[DFT-PBE] BiMg3 (Pm-3m): density of states within about 0.2 eV of the Fermi level = 0.388 states/eV per atom, mean Fermi velocity = 10.17 10⁵ m/s, shear modulus (Hill average) = 13.36 GPa, Young's modulus (Hill average) = 36.07 GPa, elastic constant C11 = 52.42 GPa, elastic constant C12 = 33.92 GPa
[DFT-PBEsol] Al8As7Sb (Pmm2): volume = 23.7 Å³ per atom
[PET-MAD-S 1.6 (machine-learned potential)] Hg5MgS3Se3 (P3m1): elastic constant C44 = 12.28 GPa, Poisson's ratio (Hill average) = 0.373, longitudinal speed of sound in a polycrystal = 3.164 km/s, transverse speed of sound in a polycrystal = 1.425 km/s, elastic Debye temperature = 158.9 K
[MACE-MPA-0 (machine-learned potential)] rock-salt indium nitride (Fm-3m), ε_biax = -0.75% in the (001) plane (remark: without LO-TO splitting): highest zone-center phonon = 243 cm⁻¹; vs observed: InN (F-43m): highest zone-centre phonon 457 cm⁻¹ (film, Raman scattering)
[SevenNet-l3i5+D3(BJ) (machine-learned potential)] GaAlN2 (Pmn21), at 6 GPa: volume = 10.6 Å³ per atom
[PBEsol+D3] ZB indium arsenide, ε_biax = -3% in the (001) plane (remark: without LO-TO splitting): highest zone-center phonon = 228 cm⁻¹; vs observed: unstrained InAs (F-43m): highest zone-centre phonon 214.8 cm⁻¹
[DFT-r2SCAN] C49 hafnium disilicide: formation energy = -0.56 eV per atom
[PET-OMAD-S (machine-learned potential)] W2Ti (I4/mmm): volume = 15.7 Å³ per atom
[PET-OMat-S (machine-learned potential)] Mg2PtPd (Fm-3m): formation energy = -0.79 eV per atom
[DFT-r2SCAN] spinel zinc thiochromite, [001] axis strained by -1.5%, remaining dimensions unchanged: largest spin moment on one atom = 2.750 μB
[DFT-PBE] Pb3SiGe4 (P-43m): lowest optical phonon at the zone centre (negative if imaginary) = 28.52 cm⁻¹
[rVV10] tetragonal lead(II) oxide: volume = 19.2 Å³ per atom; vs observed: volume 19.65 Å³/atom (30 K, diffraction)
[DFT (LDA)] rock-salt indium phosphide (Fm-3m): density of states within about 0.2 eV of the Fermi level = 0.536 states/eV per atom, mean Fermi velocity = 7.662 10⁵ m/s
[DFT-PBE] ordered Zr0.8Hf0.2O2 (R-3m), ε_biax = +2% in the (0001) plane: electron effective mass = 0.87 electron masses
[DFT-PBE] body-centered cubic niobium: bulk modulus = 169 GPa; vs observed: bulk modulus 170.2 GPa (298 K, isothermal)
[GFN1-xTB (tight binding)] 4H-silver (P6_3/mmc), ε_biax = -1.2% in the (0001) plane: volume = 18.7 Å³ per atom; vs observed: unstrained Ag (P63/mmc): volume 18.04 Å³/atom (diffraction)
[DFT-PBE] VSSe, free-standing 2D crystal: magnetic moment = 0.32 μB per atom
[MACE-MPA-0+D3(BJ) (machine-learned potential)] LaAsIn2O6 (P-3m1): lowest optical phonon at the zone centre (negative if imaginary) = -276.8 cm⁻¹
[DFT-PBE] MnFe2Ni9 (P4/mmm), -0.5% biaxial strain in the (001) plane: density of states within about 0.4 eV of the Fermi level = 0.811 states/eV per atom, spin polarisation near the Fermi level = -34.05 %, largest spin moment on one atom = 3.164 μB
[rev-vdW-DF2] manganese iodide (C2/m), -1.6% axial strain in the [010] direction: volume = 32.4 Å³ per atom
[MACE-MPA-0 (machine-learned potential)] ordered HgS0.5Se0.5 (P3m1): bulk modulus = 43 GPa
[SevenNet-0 (machine-learned potential)] PtZrSi (P4_222): volume = 19.4 Å³ per atom; vs observed: PtZrSi (Pnma): volume 16.17 Å³/atom (295 K, diffraction)
[MACE-MPA-0 (machine-learned potential)] ZrY2O5 (Pnma): bulk modulus = 115 GPa
[DFT-HSE06] In2SSe2 (P-3m1), +2% biaxial strain in (0001), no Poisson relaxation: calculated smallest direct gap = 1.245 eV
[DFT-PBEsol] HfZrSiO6 (P2), at p = 2 GPa: electron effective mass = 0.60 electron masses
[DFT-r2SCAN] NiSi2 (Fm-3m): volume = 13.0 Å³ per atom; vs observed: volume 13.17 Å³/atom (diffraction)
[DFT-PBE] cubic barium zirconate (Pm-3m), ε_biax = +0.8% in the (110) plane: lowest optical phonon at the zone centre (negative if imaginary) = 89.22 cm⁻¹, mean electronic relative permittivity = 4.880; vs observed: unstrained BaZrO3 (Pm-3m): electronic permittivity 4
[r2SCAN0] CuAuCs6O2 (P-6m2): calculated smallest direct gap = 3.361 eV
[LDA (VWN)] HfV2Si (Fm-3m) (remark: doubtful): density of states within about 0.2 eV of the Fermi level = 0.967 states/eV per atom, mean Fermi velocity = 1.888 10⁵ m/s
[PBE+D3(BJ)] VSn2S2Se4 (Cm), +2.25% biaxial strain in the (001) plane: volume = 22.8 Å³ per atom
[PBE+U] Bi2Mn3O8 (Cmce): largest spin moment on one atom = 3.850 μB
[PET-OMat-S (machine-learned potential)] B1 chromium nitride (remark: not the ground state): bulk modulus = 200 GPa; vs observed: bulk modulus 257 GPa (powder, 300 K, synchrotron X-ray diffraction in a large-volume press)